{"formula": "V₃Te₄", "sg": "C2/m", "xc": "PW91", "calculated E_gap [eV]": 0.00}
{"formula": "Cd₃BeS₃Se", "sg": "R3m", "xc": "DFT (PBEsol)", "calculated E_gap [eV]": 1.45}
{"formula": "Sb (antimony)", "sg": "Im3̄m", "xc": "DFT-LDA", "calculated E_gap [eV]": 0.00, "observed": "Sb (amorphous): band gap = 0.1 eV"}
{"formula": "MgHf₂O₅", "sg": "Cmcm", "case": "+2.25% strain applied along the [001] axis", "xc": "HSE06@PBE", "calculated E_gap [eV]": 6.56}
{"formula": "InGa₂P₃", "sg": "R3", "xc": "TASK", "calculated E_gap [eV]": 1.82}
{"formula": "Ti3AlN", "sg": "Pm-3m", "xc": "HSE03", "calculated E_gap [eV]": 0.00}
{"formula": "FeB-type hafnium monosilicide", "sg": "Pnma", "xc": "LDA (VWN)", "calculated E_gap [eV]": 0.00}
{"formula": "In₂AsSb", "sg": "P4mm", "case": "initial symmetry Pmm2", "xc": "TPSS", "calculated E_gap [eV]": 0.00, "observed": "InAs0.50Sb0.50 (alloy, zinc blende, F-43m): band gap = 0.11 eV (film, 5 K, magneto-infrared transmission)"}